Computed values

GeTi3O8 (Cmmm) was studied in DFT-PBEsol (remark: without LO-TO splitting), where its highest phonon wavenumber at q = 0 (without LO–TO splitting) equals 795 cm⁻¹. Within PET-OMat-S (machine-learned potential), Ti6SeS5 (P-6m2) (remark: without LO-TO splitting) is found to have a highest phonon wavenumber at q = 0 (without LO–TO splitting) of 374 cm⁻¹. Li2InPb (Fm-3m) was studied in DFT-r2SCAN (remark: without LO-TO splitting), where its highest phonon wavenumber at q = 0 (without LO–TO splitting) equals 272 cm⁻¹. Li2MgPb (P6_3/mmc) was studied in PET-OMat-S (machine-learned potential) (remark: without LO-TO splitting), where its highest phonon wavenumber at q = 0 (without LO–TO splitting) equals 345 cm⁻¹. Within DFT-r2SCAN, rock-salt InN (Fm-3m) (remark: without LO-TO splitting) is found to have a highest phonon wavenumber at q = 0 (without LO–TO splitting) of 284 cm⁻¹. Measurements on InN (F-43m) find a highest zone-centre phonon of 457 cm⁻¹ (film, Raman scattering). Within DFT-PBE, InAlO3 (Cm) (remark: without LO-TO splitting) is found to have a highest phonon wavenumber at q = 0 (without LO–TO splitting) of 746 cm⁻¹. Within DFT-r2SCAN, FePt2Ni (P4/mmm) (remark: without LO-TO splitting) is found to have a highest phonon wavenumber at q = 0 (without LO–TO splitting) of 230 cm⁻¹. C40 CrSi2 was studied in SevenNet-0 (machine-learned potential) (remark: without LO-TO splitting), where its highest phonon wavenumber at q = 0 (without LO–TO splitting) equals 357 cm⁻¹. Experiment gives it a highest zone-centre phonon of 456 cm⁻¹ (single crystal, 295 K, circularly polarised Raman). Within DFT-PBEsol, LuIn2Si (P4/mmm) (remark: without LO-TO splitting) is found to have a highest phonon wavenumber at q = 0 (without LO–TO splitting) of 203 cm⁻¹. Within DFT-PBE, PbZnS2 (P3m1) (on the lattice of HgZnS2) (remark: without LO-TO splitting) is found to have a highest phonon wavenumber at q = 0 (without LO–TO splitting) of 367 cm⁻¹. Within DFT-PBE, ordered Ga0.5Al1.5S3 (R3) (+1.6% biaxial strain in the (0001) plane, other dimensions held) (remark: without LO-TO splitting) is found to have a highest phonon wavenumber at q = 0 (without LO–TO splitting) of 362 cm⁻¹. A nanosheet of AlSb (-1.5% uniaxial strain in its plane, at right angles to a shortest lattice vector) was studied in DFT-PBEsol (remark: without LO-TO splitting), where its highest phonon wavenumber at q = 0 (without LO–TO splitting) equals 306 cm⁻¹. ordered Mg0.5Cd0.25Zn0.25S (P3m1) was studied in DFT-PBEsol (remark: without LO-TO splitting), where its highest phonon wavenumber at q = 0 (without LO–TO splitting) equals 372 cm⁻¹. rutile TiO2 (-2% uniaxial strain along [001]) was studied in Buckingham (force field) (remark: without LO-TO splitting), where its highest phonon wavenumber at q = 0 (without LO–TO splitting) equals 873 cm⁻¹. In experiments on unstrained TiO2 (rutile, P42/mnm), the highest zone-centre phonon is 826 cm⁻¹ (single crystal, B2g mode). ScAs (Fm-3m) (on the lattice of ScSb) was studied in PET-OMAD-S (machine-learned potential) (remark: without LO-TO splitting), where its highest phonon wavenumber at q = 0 (without LO–TO splitting) equals 140 cm⁻¹. Within DFT-PBE, IrO2 (P4_2/mnm) (remark: doubtful; without LO-TO splitting) is found to have a highest phonon wavenumber at q = 0 (without LO–TO splitting) of 720 cm⁻¹. Experimentally, IrO2 (P42/mnm) has a highest zone-centre phonon of 752 cm⁻¹ (rutile, Raman scattering). ordered In0.5Ga0.25Al0.25P (Cm) (-1% biaxial strain in the (001) plane) was studied in DFT-r2SCAN (remark: without LO-TO splitting), where its highest phonon wavenumber at q = 0 (without LO–TO splitting) equals 437 cm⁻¹. La2CdTiO6 (Fm-3m) was studied in CHGNet 0.3.0 (machine-learned potential) (remark: without LO-TO splitting), where its highest phonon wavenumber at q = 0 (without LO–TO splitting) equals 827 cm⁻¹. Within GFN1-xTB (tight binding), PbGa5P4 (R3m) (remark: without LO-TO splitting) is found to have a highest phonon wavenumber at q = 0 (without LO–TO splitting) of 323 cm⁻¹. trigonal Cs3Bi2Br9 (+3% uniaxial strain along [1-100]) was studied in DFT-PBEsol (remark: without LO-TO splitting), where its highest phonon wavenumber at q = 0 (without LO–TO splitting) equals 187 cm⁻¹. When unstrained Cs3Bi2Br9 (vacancy-ordered layered perovskite, P-3m1) is measured, the highest zone-centre phonon is 190 cm⁻¹ (300 K, Raman spectroscopy). Within PET-OMat-S (machine-learned potential), spinel CdCr2S4 (Fd-3m) (+0.75% biaxial strain in the (001) plane) (remark: without LO-TO splitting) is found to have a highest phonon wavenumber at q = 0 (without LO–TO splitting) of 367 cm⁻¹. In experiments on unstrained CdCr2S4 (cubic spinel, Fd-3m), the highest zone-centre phonon is 396 cm⁻¹ (single crystal, Raman scattering). Within DFT-PBEsol, alpha-Ge3N4 (-1.6% biaxial strain in the (0001) plane) (remark: without LO-TO splitting) is found to have a highest phonon wavenumber at q = 0 (without LO–TO splitting) of 893 cm⁻¹. Experiment gives unstrained Ge3N4 (Fd-3m) a highest zone-centre phonon of 854 cm⁻¹ (polycrystal, Raman). Within DFT-PBE, ordered Mg0.5Cd0.5S (R-3m) (+1.5% biaxial strain in the (0001) plane) (remark: without LO-TO splitting) is found to have a highest phonon wavenumber at q = 0 (without LO–TO splitting) of 266 cm⁻¹. Within DFT-PBEsol, alpha-Ti (P6_3/mmc) (remark: without LO-TO splitting) is found to have a highest phonon wavenumber at q = 0 (without LO–TO splitting) of 192 cm⁻¹.